1. H4NF (P63mc), -0.5% biaxial strain in the (0001) plane: LDA (remark: without LO-TO splitting) top optical phonon 3062 cm-1; vs experiment: unstrained H4NF (P63mc): highest zone-centre phonon = 2876 cm⁻¹ (powder, Raman spectroscopy)
2. AlGaB2N4 (Amm2): PBEsol (remark: without LO-TO splitting) top optical phonon 940 cm-1
3. InAlN2 (P-6m2): MACE-MPA-0 (machine-learned potential) (remark: without LO-TO splitting) top optical phonon 627 cm-1
4. AgAu2N (P4/mmm), under biaxial strain of +1% in the (001) plane: PBE (remark: without LO-TO splitting) top optical phonon 441 cm-1
5. SnWO5 (Amm2): SevenNet-0 (machine-learned potential) (remark: without LO-TO splitting) top optical phonon 851 cm-1
6. Pb3SSe2 (Immm), (001) biaxial strain, ε∥ = +2.4%, ε⊥ = 0: PBE (remark: without LO-TO splitting) top optical phonon 162 cm-1
7. rutile SnO2 (P42/mnm), -1.5% uniaxial strain along [001]: rigid-ion Morse (force field) (remark: without LO-TO splitting) top optical phonon 861 cm-1; vs experiment: unstrained SnO2 (rutile, P42/mnm): highest zone-centre phonon = 779.2 cm⁻¹ (powder, Raman)
8. CaZrO2Se (P4/mmm): PBE (remark: without LO-TO splitting) top optical phonon 415 cm-1
9. cubic perovskite SrTiO3, [110] axis strained by +2%, remaining dimensions unchanged: rigid-ion Morse (force field) (remark: without LO-TO splitting) top optical phonon 679 cm-1; vs experiment: unstrained SrTiO3 (cubic perovskite, Pm-3m): highest zone-centre phonon = 546 cm⁻¹ (earlier experimental reports)
10. ZrVSi4 (P2/c): SevenNet-0 (machine-learned potential) (remark: without LO-TO splitting) top optical phonon 374 cm-1
11. YAlSi2O7 (C2): MACE-MPA-0 (machine-learned potential) (remark: without LO-TO splitting) top optical phonon 950 cm-1
12. K2ReCl3Br3 (R3m): MACE-MPA-0 (machine-learned potential) (remark: without LO-TO splitting) top optical phonon 299 cm-1
13. Hf2ZrTaN4 (Cmmm): PET-OMat-S (machine-learned potential) (remark: without LO-TO splitting) top optical phonon 520 cm-1
14. TiMoCoAl (Pmmm), under biaxial strain of +3% in the (010) plane: EAM (force field) (remark: doubtful: it relaxed to a cell whose proportions differ from the given one's by over 8%; without LO-TO splitting) top optical phonon 295 cm-1
15. InAlSb2 (P3m1): r²SCAN (remark: without LO-TO splitting) top optical phonon 307 cm-1
16. Pb2SSe (P3m1): PBEsol (remark: without LO-TO splitting) top optical phonon 158 cm-1
17. InNb2AsS4 (P-3m1): PET-OMat-S (machine-learned potential) (remark: without LO-TO splitting) top optical phonon 419 cm-1
18. zinc-blende GaP (F-43m), +2% uniaxial strain along [110], other dimensions held: PBE+D3 (remark: without LO-TO splitting) top optical phonon 346 cm-1; vs experiment: unstrained GaP (zinc blende, F-43m): highest zone-centre phonon = 367 cm⁻¹ (Raman spectroscopy)
19. AlB2N2P (P3m1): PBEsol (remark: without LO-TO splitting) top optical phonon 980 cm-1
20. β-MgCl2 (P-3m1), +0.5% biaxial strain in the (0001) plane: r2SCAN+D3(BJ) (remark: without LO-TO splitting) top optical phonon 347 cm-1
21. CdCl2-type NiCl2, (0001) biaxial strain, ε∥ = -4.5%, ε⊥ = 0: PBE+D3(BJ) (remark: without LO-TO splitting) top optical phonon 277 cm-1
22. TiC (P6_3/mmc): MACE-MPA-0 (machine-learned potential) (remark: without LO-TO splitting) top optical phonon 604 cm-1
23. ScAlO3 (Cm): rigid-ion Morse (force field) (remark: without LO-TO splitting) top optical phonon 942 cm-1
24. Ge3Si (P-6m2), uniaxial [0001] strain of +1%: PBE (remark: without LO-TO splitting) top optical phonon 434 cm-1
25. Pt2CoNi (P2/m): EAM (force field) (remark: without LO-TO splitting) top optical phonon 254 cm-1
26. LiCaMg2 (P4/mmm): PBE (remark: without LO-TO splitting) top optical phonon 295 cm-1
27. RuCoCu2 (Fm-3m): SevenNet-l3i5 (machine-learned potential) (remark: without LO-TO splitting) top optical phonon 254 cm-1
28. La2YAlO6 (C2/m): SevenNet-0 (machine-learned potential) (remark: without LO-TO splitting) top optical phonon 659 cm-1
29. Fe6CuSn4 (R-3m): PET-OMat-S (machine-learned potential) (remark: without LO-TO splitting) top optical phonon 246 cm-1
30. W2Ni (Fm-3m): LDA (remark: without LO-TO splitting) top optical phonon 181 cm-1
31. AlB2-type TaB2 (P6/mmm): PBE (remark: without LO-TO splitting) top optical phonon 802 cm-1
32. YInN2 (R-3m): PBE (remark: without LO-TO splitting) top optical phonon 528 cm-1